DFT results

TaHfC2 (P4/mmm) by r2SCAN meta-GGA → second-order elastic constant C$_{13}$ 136.3 GPa, second-order elastic constant C$_{33}$ 609.1 GPa, second-order elastic constant C$_{44}$ 200.8 GPa, Poisson's ratio ν$_H$ in the Hill approximation 0.205, polycrystalline longitudinal elastic wave velocity v$_l$ 6.521 km s⁻¹, transverse sound velocity v$_t$ of the polycrystalline aggregate 3.971 km s⁻¹
intermetallic Ta$_2$Ag (P-3m1), in the Mo$_2$Ag lattice by DFT (PBEsol) (remark: without LO-TO splitting) → highest phonon wavenumber at q = 0 (without LO–TO splitting) 190 cm-1
tantalum niobium carbide (TaNbC) (P3m1) by r2SCAN meta-GGA → ρλ perpendicular to the c-axis 25.77 10⁻¹⁶ Ω m², c-axis resistivity scaling figure of merit (ρ$_{0λ}$) 21.15 10⁻¹⁶ Ω m², Poisson's ratio ν$_H$ in the Hill approximation 0.274, polycrystalline longitudinal elastic wave velocity v$_l$ 6.167 km s⁻¹, transverse sound velocity v$_t$ of the polycrystalline aggregate 3.438 km s⁻¹, elastic Debye temperature θ$_D$ 473.4 K
rock-salt sodium bromide (Fm-3m) by DFT (PBE) → average volume per atom 27.6 Å³ per atom; vs experiment: volume = 26.64 Å³/atom (diffraction)
titanium difluoride (Fm-3m) by DFT (PBEsol) (remark: without LO-TO splitting) → highest phonon wavenumber at q = 0 (without LO–TO splitting) 365 cm-1
half-Heusler HfNiSn (F-43m) by PET-OMAD-S (machine-learned potential) → G$_H$ 70.09 GPa, E$_{Hill}$ 176.7 GPa, second-order elastic constant C$_{11}$ 234.9 GPa, second-order elastic constant C$_{12}$ 66.86 GPa, second-order elastic constant C$_{44}$ 62.09 GPa, Poisson's ratio ν$_H$ in the Hill approximation 0.260; vs experiment: shear modulus = 65.9 GPa (half-Heusler, isotropic polycrystal, printed as c44, RUS), Young's modulus = 161.1 GPa (half-Heusler, polycrystal, hot-pressed, RUS), Poisson's ratio = 0.223 (half-Heusler, polycrystal, RUS)
tantalum niobium silicide (TaNbSi) (P3m1) by DFT (PBEsol) → crystallographic density D$_x$ 9.722 g/cm^3, mean nearest-neighbor separation 2.539 Å, lattice parameter a 3.316 Å, cell length c 5.415 Å, average Si-site bond length (6 nearest neighbors) 2.541 Å
intermetallic TiRhCoAl (P4mm) by DFT (PBEsol) → ρλ perpendicular to the c-axis 11.21 10⁻¹⁶ Ω m², c-axis resistivity scaling figure of merit (ρ$_{0λ}$) 36.88 10⁻¹⁶ Ω m², Poisson's ratio ν$_H$ in the Hill approximation 0.338, polycrystalline longitudinal elastic wave velocity v$_l$ 6.292 km s⁻¹, transverse sound velocity v$_t$ of the polycrystalline aggregate 3.114 km s⁻¹, elastic Debye temperature θ$_D$ 443.0 K
rock-salt scandium monosulfide, ε_[110] = +1.5%, uniaxial by DFT (PBEsol) → density of electronic states g(E) within roughly 0.2 eV on either side of the Fermi level 0.507 states/eV per atom, average Fermi velocity 7.441 10⁵ m/s, direction-averaged Drude plasma frequency 6.710 eV, ρ$_{0λ}$ averaged over transport directions 8.616 10⁻¹⁶ Ω m², total energy per atom referenced to zero strain 1.521 meV/atom, applied uniaxial stress (σ > 0 for tension) 1.815 GPa
intermetallic Pd$_2$Cd$_3$ (P-3m1) by WC → computed E$_g$ 0.00 eV
CrB-type vanadium monoboride (Cmcm) by PET-MAD-S 1.6 (machine-learned potential) → average volume per atom 9.0 Å³ per atom; vs experiment: volume = 9.16 Å³/atom (295 K, diffraction)
zinc-blende indium(III) phosphide, ε_[111] = +1.2%, uniaxial by DFT (PBEsol) → lattice parameter a 5.894 Å, crystallographic density D$_x$ 4.730 g/cm^3, mean nearest-neighbor separation 2.549 Å, minimum first-shell coordination distance d$_{min}$ of In 2.549 Å, first-shell In bond distance (max.) 2.561 Å, strain averaged over the two transverse directions -0.280 %; vs experiment: unstrained InP (cubic, F-43m): a = 5.87 Å (single crystal), density = 4.81 g/cm³ (300 K)
hexagonal diamond Si (P63/mmc), +0.8% uniaxial strain along [11-20] by DFT (PBE) → total energy per atom referenced to zero strain 0.660 meV/atom, applied uniaxial stress (σ > 0 for tension) 1.294 GPa
rock-salt yttrium monoselenide (Fm-3m) by PET-OMat-S (machine-learned potential) → G$_H$ 17.05 GPa, E$_{Hill}$ 47.52 GPa, second-order elastic constant C$_{11}$ 179.3 GPa, second-order elastic constant C$_{12}$ 22.34 GPa, second-order elastic constant C$_{44}$ 1.20 GPa, Poisson's ratio ν$_H$ in the Hill approximation 0.394
gallium aluminum oxide (GaAlO$_3$) (R3m), biaxial ε$_∥$ = +1%, (0001) plane by rev-vdW-DF2 → lowest zone-centre optic mode frequency (negative when imaginary) 132.4 cm-1
intermetallic NiCuAl$_2$ (P4/mmm) by BLYP → density of electronic states g(E) within roughly 0.2 eV on either side of the Fermi level 0.234 states/eV per atom, average Fermi velocity 9.121 10⁵ m/s, direction-averaged Drude plasma frequency 6.714 eV, in-plane Drude plasma frequency 6.934 eV, c-axis Drude plasma frequency 6.252 eV, ρ$_{0λ}$ averaged over transport directions 10.95 10⁻¹⁶ Ω m²
Ba$_2$TeSe (P4/mmm) by mBJ → computed E$_g$ 2.43 eV
ditantalum silicide (I4/mcm), pressurized to 4 GPa by DFT-LDA → density of electronic states g(E) within roughly 0.2 eV on either side of the Fermi level 0.552 states/eV per atom
delafossite AgInO2 (R-3m) by AM05 → average volume per atom 15.0 Å³ per atom; vs experiment: volume = 14.63 Å³/atom (diffraction)
Zn$_2$STe (R3m) by Stillinger-Weber (force field) → average volume per atom 24.3 Å³ per atom
antifluorite rubidium sulphide, uniaxial strain ∥ [001]: +2.25%, transverse dimensions constant by DFT (PBE) (remark: doubtful) → direction-averaged hole mass m$_h$ (harmonic mean) 2.740 mₑ
indium scandium nitride (In$_2$ScN$_3$) (P-3m1) by DFT (PBEsol) → second-order elastic constant C$_{13}$ 100.1 GPa, second-order elastic constant C$_{33}$ 354.4 GPa, second-order elastic constant C$_{44}$ 92.13 GPa, Poisson's ratio ν$_H$ in the Hill approximation 0.257, polycrystalline longitudinal elastic wave velocity v$_l$ 6.817 km s⁻¹, transverse sound velocity v$_t$ of the polycrystalline aggregate 3.897 km s⁻¹
Ti3Mo3Al2 (R32) by PET-OMat-S (machine-learned potential) → G$_H$ 61.74 GPa, E$_{Hill}$ 162.8 GPa, second-order elastic constant C$_{11}$ 229.4 GPa, second-order elastic constant C$_{12}$ 106.3 GPa, second-order elastic constant C$_{13}$ 113.6 GPa, second-order elastic constant C$_{33}$ 217.9 GPa
magnesium zinc oxide (MgZnO$_2$) (R-3m), (0001)-plane biaxial strain: +4.5%, cell clamped out of plane by r2SCAN+D3(BJ) → total energy per atom referenced to zero strain 47.92 meV/atom, average of the two in-plane principal stresses (tension taken as positive) 16.81 GPa